Computed values

| formula | space group | system | method | result | measured |
|---|---|---|---|---|---|
| Mn-Fe-Ni compound MnFe2Ni9 | Cmmm | -1% isotropic strain within the (001) plane | DFT (PBEsol) | lattice constant a 4.895 Å; b 14.68 Å; unit-cell edge length c 3.536 Å; density ρ 9.078 g/cc; mean distance to the closest neighbouring atom 2.433 Å; shortest Ni nearest-neighbour distance 2.427 Å | - |
| CdI2-type HfSe2 | - | -4.5% isotropic strain within the (0001) plane | rev-vdW-DF2 | calculated band gap E_g 0.0 eV | unstrained HfSe2 (P-3m1): band gap 1.1 eV |